First-principles data

[an optimally tuned hybrid with spin-orbit coupling] cubic PdSi64 in P-43m: theoretical energy band gap = 1.11 eV
[r²SCAN] cubic Ba2In5Sn12 in Fd-3m: theoretical energy band gap = 0.00 eV
[HSE] rhombohedral MgCN2 in R-3m: theoretical energy band gap = 5.15 eV
[HSE] rhombohedral Tm3O4F in R-3m (remark: 4f levels left out): theoretical energy band gap = 6.02 eV
[r²SCAN] trigonal TlCu3S2 in P-3m1: theoretical energy band gap = 0.91 eV
[r²SCAN+rVV10] rhombohedral NaGe2As2 in R-3m: theoretical energy band gap = 0.00 eV
[GW (G0W0@r²SCAN)] tetragonal HgAl2SnP4 in I-4, start: r²SCAN: theoretical energy band gap = 2.01 eV
[HSE] monoclinic K4ZnSeS2 in P2_1/c: theoretical energy band gap = 2.88 eV
[r²SCAN] hexagonal CuScS2 in P6_3mc: theoretical energy band gap = 1.04 eV; vs lab value: CuScS2 (P3m1): band gap = 2.05 eV (powder, diffuse reflection spectroscopy)
[r²SCAN] rhombohedral Tb4ZrAl15 in R-3m (remark: 4f levels left out): theoretical energy band gap = 0.00 eV
[r²SCAN+rVV10] tetragonal Cd2ZnAs2 in I4_1/acd: theoretical energy band gap = 0.13 eV
[HSE] Co4Cr2O9 in P321: theoretical energy band gap = 3.43 eV